PET-OMat-S (machine-learned potential) gives Ir$_4$SiGe [Pmn2$_1$, orthorhombic] a Voigt–Reuss–Hill shear modulus of 94.52 GPa, a polycrystalline Young's modulus (Hill) of 252.4 GPa, a Poisson's ratio (Voigt–Reuss–Hill average) of 0.335, a v$_L$ (polycrystal) of 4.741 km/s, a transverse sound velocity v$_t$ of the polycrystalline aggregate of 2.361 km/s and a Debye temperature from elastic constants of 325.8 K.

DFT (PBEsol) gives TaPd$_2$ [Immm, orthorhombic] a volume per atom of 15.3 A^3/atom. Experimentally, it has a volume of 15.36 Å³/atom (diffraction).